Computed values

Crystal; Symmetry; System; Functional; Remark; Result; measured
Al4CO4 (aluminum tetraoxycarbide); No. 36; +0.5% uniaxial strain along [001]; r²SCAN+D4; -; volume 12.3 Å³/atom; unstrained Al4CO4 (Cmc21): volume = 12.46 Å³/atom (diffraction)
BaMnCO3F2; No. 176; spins alternating (0001) planes; DFT (LDA); doubtful: it includes the strain energy of another functional's geometry; energy referenced to the solution from a ferromagnetic initial guess -0.09 meV per Mn atom; -
NiC2N2SeS; No. 8; spins up-up-down; revM06; -; largest on-site spin moment 1.623 μB; -
NaBa4Ta3O12; No. 229; -; r²SCAN+rVV10; doubtful; hole effective mass m_h* harmonically averaged over directions 3.465 m_e; -
Hf2ZrNbS8; No. 156; -1.6% uniaxial strain along [1-100]; r²SCAN+D3(BJ); -; "electronic density of states near the Fermi level (within about 0.4 eV) 0.211 states/eV per atom; strain-induced change in total energy 2.635 meV/atom; uniaxial stress (+ tensile, − compressive) -2.358 GPa"; -
Nb4Mo2Si3Ge; No. 74; -; PET-OMat-S (machine-learned potential); -; heat of formation -0.48 eV per atom; -
wurtzite tin carbide; No. 186; -; TM; doubtful: it includes the strain energy of another functional's geometry; heat of formation 0.65 eV per atom; -
Li2CaPH; No. 63; on the lattice of Li2SrPH; DFT-PBEsol; doubtful; hole effective mass m_h* harmonically averaged over directions 0.442 m_e; -